DFT results

Task: estimate the r2SCAN meta-GGA result for magnesium boron nitride (P4/mmm) (+1.2% [110]/[001] shear strain).
Answer: nearest-neighbor distance averaged over all atoms 1.749 Å, shortest N nearest-neighbour distance 1.340 Å and maximum first-shell N–neighbour separation r_max 2.176 Å

Task: estimate the rVV10 result for Ta2NbTiS8 (Pmm2).
Answer: enthalpy of formation -1.19 eV per atom

Q: What does DFT (PBEsol) give for WPdPt (Cmcm) (+3.6% biaxial strain in the (100) plane)?
A: The cell volume per atom is 15.5 A^3/atom.

Task: estimate the r2SCAN meta-GGA result for WNiCu2 (P4mm).
Answer: enthalpy of formation 0.13 eV per atom

Task: estimate the DFT (PBEsol) result for Al2S2Se (Imm2).
Answer: effective mass of electrons 0.38 m0

Measurements on unstrained ZrS (P4/nmm) find a volume of 19.88 Å³/atom (diffraction).
Task: estimate the HISS result for WC-type zirconium monosulfide (P-6m2) (under biaxial strain of +2% in the (10-10) plane).
Answer: cell volume per atom 18.0 A^3/atom

Task: estimate the BEEF-vdW result for β-strontium cyanamide (+5.4% [11-20]/[0001] shear strain).
Answer: E_strain 0.963 meV atom⁻¹ and shear component of the stress tensor 0.349 GPa

Task: estimate the HSE06 hybrid DFT result for In2SbAlAs4 (R3m).
Answer: cell volume per atom 28.0 A^3/atom

Task: estimate the CHGNet 0.3.0+D3(BJ) (machine-learned potential) result for zirconium diselenide (R-3m) (under 3 GPa pressure).
Answer: cell volume per atom 23.1 A^3/atom

Q: What does DD-r2SCANH give for BeCdO2 (I-42d) (under 12 GPa pressure)?
A: The computed band gap is 4.07 eV.

Q: What does PET-OMat-S (machine-learned potential) give for Hf2ZrTi3Al6 (C2/m)?
A: The polycrystalline shear modulus in the Voigt-Reuss-Hill approximation is 60.48 GPa, the E_Hill is 152.5 GPa, the highest zone-center phonon frequency of the computed cell is 307.0 cm⁻¹, the mixing energy relative to HfTiAl2 and ZrTiAl2 in the P4/mmm structure is 0.793 meV atom⁻¹, the Poisson's ratio from the Hill-averaged bulk and shear moduli is 0.261 and the vL (polycrystal) is 5.620 km s⁻¹.

Task: estimate the DFT (PBEsol) result for Ga2B2P3Sb (R3m).
Answer: hole effective mass (harmonic mean over directions) 0.236 m0, polycrystalline shear modulus in the Voigt-Reuss-Hill approximation 68.47 GPa, E_Hill 167.3 GPa, C11 193.7 GPa and C12 51.75 GPa